Simulation summary

Compound  Symmetry  Case  lab value  Functional  Remark  Result
Ga2Ti8Sb3N4  R3  -  -  DFT-PBEsol  -  G 32 GPa; E 82 GPa
bismuth oxide Bi2O3  P4/nmm  -  Bi2O3 (α, P21/c): density = 9.2 g/cm³ (directly measured density)  r2SCAN+D4  -  ρ 9.29 g cm⁻³; decomposition energy (negative if stable) 114 meV/atom
hafnium titanium nitride Hf4Ti10N15  P4/n  (001) facet  -  DFT-r2SCAN  -  work function Φ 2.4 eV
Tm-Ta-Pt-Sn compound TmTa2Pt15Sn2  P4/mmm  (001) facet  -  the study of adsorption in HSE06 (starting from r2SCAN's structures)  -  hybrid-DFT (HSE06) adsorption energy for *H -0.71 eV; hybrid-DFT (HSE06) adsorption energy for *S -2.18 eV; HSE06 adsorption energy of H relative to that of S 1.47 eV
magnesium titanium oxide Mg2TiO4  P2/c  -  Mg2TiO4 (alloy, Fd-3m): formation enthalpy = -2163 kJ/mol, or -3.203 eV/atom (298 K, quoted from thermochemical tables)  DFT-r2SCAN  -  formation energy per atom -3.1 eV/atom
thallium barium niobium oxide TlBa2NbO6  Fm-3m  neutral oxygen-site vacancy, O-rich regime  -  DFT-HSE06  -  ΔE_f 2.3 eV
niobium gallium silicide NbGaSi  Fdd2  -  -  r2SCAN+rVV10  -  magnetic moment 0.0 Bohr magnetons per atom
cesium tin fluoride Cs2SnF4  Cmcm  -  -  DFT-HSE06  -  computed minimum direct band gap 2.74 eV; computed E_g (with SOC) 2.70 eV
SbB7O12  P-1  -  -  DFT-r2SCAN  -  formation energy per atom -2.4 eV/atom
double perovskite MnNiY2O6  -  -  -  r2SCAN+U  -  formation energy per atom -2.9 eV/atom
Ca3Ba2B2C3N4  Fmmm  (110) facet  -  DFT-r2SCAN  may be polar  surface formation energy 1.3 J m⁻²
Sb2TeSe2  R3m  -  volume = 28.79 Å³/atom (diffraction)  r2SCAN+rVV10  -  V/N 29 A^3/atom
Mg7Zn3Ni5O15  P1  -  -  DFT-HSE06  -  computed minimum direct band gap 4.72 eV; ρ 5.36 g cm⁻³; decomposition energy (negative if stable) 29 meV/atom
titanium iridium oxide Ti2Ir3O10  Cmmm  -  -  DFT-r2SCAN  -  compression modulus 270 GPa
silver tantalum oxide AgTaO3  R-3c  (02-21) facet  -  DFT-r2SCAN  -  surface formation energy 1.0 J m⁻²
Ba-Pd-Pt compound BaPdPt2  R-3m  -  -  DFT-PBEsol  -  ρ 13.42 g cm⁻³; decomposition energy (negative if stable) -1 meV/atom; density of states at the Fermi level 0.64 per eV per atom
BaIn2Al2  I4/mmm  -  -  r2SCAN+rVV10  -  formation energy per atom -0.4 eV/atom
Ca-Ir-Al compound Ca2Ir2Al  Immm  -  -  DFT-r2SCAN  -  compression modulus 99 GPa
cobalt nickel telluride Co12Ni9Te4  Pmm2  -  -  DFT-r2SCAN  -  compression modulus 108 GPa
holmium copper oxide HoCuO2  R-3m  -  -  DD-r2SCANH  4f levels left out  computed VBM–CBM gap 4.5 eV
Dy3CdO2B2H8Br4F  P3  -  -  r2SCAN+rVV10, averaged at 300 K  -  direction-averaged hole mass 4.36 m_0
ReMgCN  P63mc  (10-13) facet  -  r2SCAN+rVV10  may be polar  surface formation energy 2.9 J m⁻²
CsAt  Pm-3m  -  -  DFT-HSE06  -  computed minimum direct band gap 4.00 eV
barium hafnium oxide Ba3HfO5  P4/ncc  -  -  DFT-r2SCAN  -  G 27 GPa; E 65 GPa
manganese cobalt germanide MnCoGe2  P21  -  -  DFT-r2SCAN  -  compression modulus 118 GPa
lead tin iodide PbSn2I6  P-31m  substitutional thallium on the lead site  -  the study of a defect (r2SCAN+rVV10, along one configuration coordinate)  relaxed again to a c axis 8% shorter than its try's  full width at half-maximum (FWHM) of the defect-related PL band at 300 K 0.38 eV; Huang-Rhys factor of the defect 38.8
Mn-Ir-Ga compound MnIr4Ga3  Im-3m  (110) facet, slab: large  -  RPBE  -  O adsorption energy (RPBE) 0.40 eV
Ba3Sr4Ge13  P21/m  -  -  DFT-r2SCAN  -  G 27 GPa; E 66 GPa
BaB2S  P4/nmm  -  -  r2SCAN+rVV10  -  G 45 GPa; E 110 GPa
HgAg2GeSe2S2  Pc  -  -  DFT-r2SCAN  -  magnetic moment 0.0 Bohr magnetons per atom
gallium aluminum bismuth arsenide Ga8Al7BiAs16  I-42m  -  -  DFT-HSE06  -  V/N 24 A^3/atom
hafnium nitride Hf3N  P6322  -  -  DFT-r2SCAN  -  compression modulus 163 GPa